Calculated properties

formula & space group & case & lab value & theory & result \\
\hline
Sn$_3$Se$_4$ & C2/m & -3% biaxial strain in (001), no Poisson relaxation & - & r²SCAN & DOS within ~0.2 eV of E$_F$ 0.342 states/eV per atom; strain-induced change in total energy 17.39 meV/atom; average of the two in-plane principal stresses (tension taken as positive) -3.500 GPa \\
CS$_2$ & Pa-3 & - & - & LDA & formation energy 1.51 eV/atom \\
Bi2SbTe4 & Imma & - & - & r²SCAN & mean atomic volume 35.4 A^3/atom \\
SiSe$_2$ & Ibam & uniaxially strained by -0.75% along [100] & unstrained SiSe2 (phase not stated): band gap 2.4 eV & HSE06+D3 & calculated bandgap energy 2.93 eV \\
Ti$_2$N$_2$S & P-3m1 & - & - & TM & DOS within ~0.2 eV of E$_F$ 0.044 states/eV per atom \\
InGa$_2$N$_2$Sb & P3m1 & - & - & LDA & DOS within ~0.2 eV of E$_F$ 0.191 states/eV per atom \\
YGa3N4 & Pmm2 & - & - & PET-OMat-S (machine-learned potential) & formation energy -0.67 eV/atom \\
cubic RbCdF$_3$ & - & - & - & GGA-PBEsol & median of the energy distribution of optical transitions 13.02 eV \\
PrTiGe & P4/nmm & - & a = 4.136, c = 7.913 Å (powder X-ray diffraction) & GGA-PBEsol & cell parameter a 4.044 Å; c-axis length 7.752 Å; theoretical density 6.846 g/cm^3; average nearest-neighbour interatomic distance 2.792 Å; shortest Ti–X distance (X in the first shell) 2.679 Å; maximum first-shell bond length around titanium 2.860 Å \\
Ni$_7$Ag$_2$ & P-62m & - & - & GGA-PBEsol & bulk modulus 176 GPa \\
Al$_5$N$_3$PAs & Imm2 & +1% isotropic strain within the (010) plane & - & r²SCAN & maximum first-shell bond length around arsenic 2.361 Å \\
ZrIr$_2$Au & P4/mmm & - & - & LDA & mean atomic volume 15.6 A^3/atom \\
CsRbPtH4 & I-4m2 & - & - & PET-OMAD-S (machine-learned potential) & mean atomic volume 21.7 A^3/atom \\
BaSrZrS$_4$ & I4mm & - & - & HSE06 & formation energy -2.04 eV/atom \\
TaVSi$_2$As$_2$ & P4mm & +1.2% isotropic strain within the (110) plane & - & LDA & DOS within ~0.2 eV of E$_F$ 0.252 states/eV per atom; strain-induced change in total energy 5.410 meV/atom; average of the two in-plane principal stresses (tension taken as positive) 4.841 GPa \\
Hf$_3$GeO & Cmcm & uniaxially strained by +1.2% along [100] & - & r²SCAN & mean atomic volume 16.1 A^3/atom \\